Computed values

C54 titanium disilicide(0 0 1) [Fddd], film thickness 4.3 Å; LDA (remark: doubtful: it includes the strain energy of another functional's geometry); γ_surf: 2.15 J/m2
Nb2O5 [C2/m]; LDA (remark: doubtful: it relaxed to a cell whose proportions differ from the given one's by over 8%); volume per atom: 16.0 Å³ per atom [measured: Nb2O5 (C2/c): volume 11.91 Å³/atom (diffraction)]
LaNi2P2 [I4/mmm], (100) surface, 7.9 Å film; LDA; electronic density of states near the Fermi level (within about 0.2 eV): 0.721 states/eV per atom
NbMoAs2 [Imm2]; LDA; electronic density of states near the Fermi level (within about 0.2 eV): 0.489 states/eV per atom; mean Fermi velocity ⟨vF⟩: 4.192 10⁵ m/s
Ta2WPtSi2Ge2 [Pm]; revPBE; electronic density of states near the Fermi level (within about 0.4 eV): 0.601 states/eV per atom
ordered Mg0.5Zn0.5Se(10-10) [P6_3mc], film thickness 10.8 Å; HSE06@PBE; electron affinity χ: 3.79 eV
TaNb5O15 [P1]; PBEsol; volume per atom: 12.7 Å³ per atom
ordered Na0.5Li0.5CuO2 [P-1]; SevenNet-l3i5 (machine-learned potential); transverse wave speed cT in a polycrystalline solid: 2.735 km/s; Debye temperature ΘD from the average sound velocity: 409.5 K
ScTiN2 [Pmmn], In incorporated on the Ti sublattice (In_Ti), 1 out of 8; PBEsol (remark: doubtful: it includes the strain energy of another functional's geometry); energy of substitution: 5.34 eV
CoSnO3 (cobalt metastannate) [R32]; PW91; net spin moment: 0.60 Bohr magnetons per atom
Bi2TeSe [P3m1], Cl substituting for Se (site 1 of 3), 1 in 9; PBE+D3(BJ) (remark: doubtful); total spin moment per cell: 0.304 μ_B; maximum local spin moment: 0.022 μ_B
chalcopyrite silver aluminum selenide(1 1 0), film thickness 10.7 Å; r2SCAN; electron affinity χ: 3.90 eV
InGaSe2 [P63mc]; PET-MAD-S 1.6+D3(BJ) (machine-learned potential); lowest zone-centre optic mode frequency (negative when imaginary): 18.13 cm^-1
ordered In0.5Ga0.5S0.25Se0.75 [P3m1], As incorporated on the Se sublattice (As_Se) (site 2 of 3), doped with 8.33% arsenic; LDA (remark: doubtful: the moment doesn't fit the electron count, so bands are partly filled on this k-mesh); total spin moment per cell: 0.556 μ_B; maximum local spin moment: 0.047 μ_B
In3Ga3AsP5 [Cm]; PBE (remark: doubtful: it includes the strain energy of another functional's geometry); ΔE_mix vs. R3m InGaAs2 and R3m InGaP2: 10.75 meV/atom
Cd3Zn3S4Se2 [P3m1], As incorporated on the S sublattice (As_S) (site 1 of 4), 1 out of 12; r2SCAN; calculated largest gap near EF: 1.203 eV; calculated HOMO-LUMO energy gap ΔEHL: 0.000 eV
hcp cobalt [P6_3/mmc], substitutional Mn impurity (Mn_Co), 1 out of 36; PBEsol; energy of substitution: 0.60 eV
WMoSe2Te2 [P-6m2], Ta substituting for Mo, 1 in 4; r2SCAN; calculated largest gap near EF: 0.708 eV; calculated HOMO-LUMO energy gap ΔEHL: 0.000 eV
CaF2-type nickel disilicide; PBE; volume per atom: 13.5 Å³ per atom [measured: volume 13.17 Å³/atom (diffraction)]
TaAl3 (tantalum trialuminide), film with its surfaces parallel to the (100) planes, approximately 8 Å thick, with Ga on the outermost Al sites; PBEsol; calculated E_gap: 0.00 eV
NbCrN [P4/nmm], Ti incorporated on the Cr sublattice (Ti_Cr), 1 out of 8; MACE-MPA-0 (machine-learned potential); energy of substitution: -0.56 eV
InAl5N6 [P3m1], C incorporated on the N sublattice (C_N) (site 4 of 6), 1 out of 24; r2SCAN; unit-cell edge length a: 3.172 Å; lattice parameter c: 15.53 Å; average nearest-neighbor distance at the 4-coordinate dopant site: 1.952 Å; atomic volume change ΔΩ/Ω0: 0.673 %
marcasite-type RuAs2 [Pnnm], neutral Ru vacancy, 24-atom cell; r2SCAN; avg. 1NN radial relaxation around the defect (+ outward, − inward): -0.061 Å; greatest distance moved by any host atom: 0.151 Å
HfTaTiVSi8 [Cm]; RPBE; electronic density of states near the Fermi level (within about 0.4 eV): 0.448 states/eV per atom
HfZrTiSe6 [P3m1]; optB88-vdW (remark: doubtful); electronic density of states near the Fermi level (within about 0.4 eV): 0.200 states/eV per atom
Sn3PtSe8 [C2/m], sheet, 1 layer; rev-vdW-DF2; ionisation energy: 5.94 eV
SrCuP [P6_3/mmc], Cd incorporated on the Cu sublattice (Cd_Cu), doped with 25% cadmium; LDA; electronic density of states near the Fermi level (within about 0.4 eV): 0.269 states/eV per atom
TaVO5(0 1 0) [P2_1/m], film thickness 7.4 Å; PBEsol; electron affinity χ: 4.93 eV
IrCoNiSi6 [I4mm]; r2SCAN; electronic density of states near the Fermi level (within about 0.2 eV): 0.285 states/eV per atom
WIrO4 [I41md]; r2SCAN+SOC (remark: doubtful); electronic density of states near the Fermi level (within about 0.4 eV): 0.438 states/eV per atom
ordered Zn0.6Cd0.4S0.8Se0.2 [Cm]; PBE; harmonic mean of the directional hole effective masses: 0.338 m₀; ΔE_mix vs. Imm2 Cd5S4Se and Imm2 Zn5S4Se: 9.400 meV/atom
AsPV2O8 [Amm2]; LDA+U; maximum local spin moment: 1.889 μ_B